Simulation summary

Crystal & Symmetry & System & Method & Result & expt. \\
\hline
Br6 Pb2 Pd1 & P2$_1$/c, No. 14 & - & r2SCAN+rVV10 & heat of formation -0.78 eV/atom & - \\
Ba1 Ge1 O6 Sr1 Ti1 & F$\bar{4}$3m, No. 216 & - & r²SCAN & net magnetic moment μ 0.00 Bohr magnetons per atom & - \\
Al1 K1 S2 & P2$_1$2$_1$2$_1$, No. 19 & - & HSEsol & calculated E$_g$ 4.82 eV & - \\
V$_2$SnC MAX phase & - & - & r²SCAN & calculated E$_g$ 0.00 eV & - \\
WBeB2 & Pnma & - & r²SCAN & volumetric mass density 10.49 g/cm³; formation energy with respect to competing phases 125 meV atom⁻¹; cohesive energy per atom 6.20 eV/atom; density of states at the Fermi level 0.20 per eV per atom & - \\
Fe1 O3 Tl1 & Pnma, No. 62 & - & r²SCAN & maximum local magnetic moment 3.83 Bohr magnetons; μ_0M_s 0.00 T; energy of the lowest non-ferromagnetic order relative to the ferromagnetic state -249 meV per magnetic atom & - \\
cesium telluride (Cs$_2$Te) & P$\bar{6}$2m, No. 189 & - & r²SCAN & net magnetic moment μ 0.00 Bohr magnetons per atom & - \\
MgMn4Se5 & I-4 & - & r2SCAN+rVV10 & heat of formation -1.01 eV/atom & - \\
arsenic (As) & C2/m, No. 12 & - & r²SCAN & mean atomic volume 25.2 Å³ per atom & As (R-3m): volume 21.53 Å³/atom (diffraction) \\
chlorotrifluorosilane (SiClF$_3$) & R3m, No. 160 & - & DD-RSH-CAM & calculated DD-RSH-CAM minimum direct gap minus fundamental gap 0.05 eV & - \\
EuRuRhP2 & I-4m2 & - & r²SCAN & maximum local magnetic moment 6.84 Bohr magnetons; μ_0M_s 0.93 T; unsigned degree of spin polarisation at E$_F$ 27 %; energy of the lowest non-ferromagnetic order relative to the ferromagnetic state 3 meV per magnetic atom & - \\
Li1 N2 Nb3 O2 & P6$_3$/mmc, No. 194 & - & HSE & calculated E$_g$ 0.00 eV & - \\
K2 Li1 O4 V1 & C2/m, No. 12 & - & DD-r2SCANH & calculated E$_g$ 7.76 eV & - \\
Lu2Zr2N & P-3m1 & - & r²SCAN & calculated E$_g$ 0.00 eV & - \\
ferric arsenate (FeAsO$_4$) & Pc, No. 7 & - & r2SCAN+U & mean atomic volume 17.1 Å³ per atom & FeAsO4 (P21/c): volume 12.36 Å³/atom (diffraction) \\
La3 Th4 Y4 & I4/mmm, No. 139 & - & GGA-PBEsol & heat of formation 0.03 eV/atom & - \\
Ac4 Mn3 Ni1 O12 & P4/m, No. 83 & - & r2SCAN+U & mean atomic volume 12.4 Å³ per atom & - \\
Ca1 S4 Sc2 & Pnma, No. 62 & - & r2SCANh & mean atomic volume 20.7 Å³ per atom & volume 20.63 Å³/atom (diffraction) \\
Br1 Ga1 Te1 & Pnma, No. 62 & - & r2SCAN+D4 & volumetric mass density 4.75 g/cm³; formation energy with respect to competing phases 5 meV atom⁻¹ & Br1 Ga1 Te1 (phase not stated): density 4.83 g/cm³ \\
La1 Ni1 Sb1 & P6$_3$/mmc, No. 194 & - & GGA-PBE & heat of formation -0.88 eV/atom & - \\
Br6 Cu1 S2 & P$\bar{1}$, No. 2 & - & r2SCAN+rVV10 & maximum local magnetic moment 0.39 Bohr magnetons; μ_0M_s 0.00 T; energy of the lowest non-ferromagnetic order relative to the ferromagnetic state -16 meV per magnetic atom & - \\
lithium triborate (LiB$_3$O$_5$) & P1, No. 1 & - & r²SCAN & heat of formation -2.51 eV/atom & Li2B6O10 (Pna21): formation enthalpy -1113.7 kcal/mol (polycrystal, 298 K, solution calorimetry) \\
Cl4 Co1 Sr1 & I4$_1$/a, No. 88 & - & r2SCAN+U & mean atomic volume 25.5 Å³ per atom & - \\
Ca1 Fe1 H5 La1 & Imm2, No. 44 & - & r²SCAN & heat of formation -0.51 eV/atom & - \\
Ba3 I3 Sb1 & Pm$\bar{3}$m, No. 221 & - & r²SCAN & r2SCAN electronic dielectric constant 5.14 & - \\
Cl2 Cs1 K1 O8 & R$\bar{3}$m, No. 166 & - & r2SCAN+rVV10 & mean atomic volume 16.3 Å³ per atom & - \\
F6 Hg1 Zn2 & Pmn2$_1$, No. 31 & - & r²SCAN & net magnetic moment μ 0.00 Bohr magnetons per atom & - \\
CuMnSeI & P4/nmm & - & GGA-PBE & maximum local magnetic moment 3.64 Bohr magnetons; μ_0M_s 0.00 T; energy of the lowest non-ferromagnetic order relative to the ferromagnetic state -645 meV per magnetic atom & - \\
RbCr2F6 & Pnma & - & r2SCAN+U & maximum local magnetic moment 3.10 Bohr magnetons; μ_0M_s 0.62 T; energy of the lowest non-ferromagnetic order relative to the ferromagnetic state 1 meV per magnetic atom & - \\
B4 Mn1 W3 & Pmm2, No. 25 & no spin & r²SCAN & shear modulus 176 GPa; Young modulus 451 GPa & - \\
AuPS4 & C2/m & - & an optimally tuned hybrid with spin-orbit coupling & calculated E$_g$ 3.04 eV & - \\
ordered VBr$_{2.5}$Cl$_{0.5}$ & P1, No. 1 & - & r2SCAN+U+rVV10 & maximum local magnetic moment 1.81 Bohr magnetons; μ_0M_s 0.00 T; energy of the lowest non-ferromagnetic order relative to the ferromagnetic state -1 meV per magnetic atom & - \\